Computed values

H1 Li1 O1 (R3m), -4.5% [0001] uniaxial strain
functional: HSE03
computed direct band gap: 6.530 eV

WMo3S8 (P-6m2), +1% biaxial strain in the (0001) plane
functional: HSE06@PBE
computed direct band gap: 2.012 eV

Sr2SnTiO6 (P4/mmm), started as P4mm
functional: DFT-LDA
computed direct band gap: 2.287 eV

ScAlN2 (P3m1)
functional: HSE06 hybrid DFT
computed direct band gap: 4.408 eV

Mg1 Se2 Zn1 (R3m)
functional: PBE0
computed direct band gap: 3.427 eV

Al3 Ga1 N4 (P3m1), [1$\bar{1}$00], [0001] shear strain component = +3%
functional: HSE06@PBE
computed direct band gap: 4.430 eV
lab value: Al3 Ga1 N4 (alloy, P63mc): band gap 5.2 eV (film, doped, 295 K, photoluminescence)

AgSbS2 (R3m)
functional: PBEsol+U
computed direct band gap: 0.986 eV
lab value: AgSbS2 (miargyrite, monoclinic, Cc): band gap 1.72 eV (powder, diffuse reflectance spectroscopy)

InS, sheet
functional: PBE0@PBE
computed direct band gap: 3.919 eV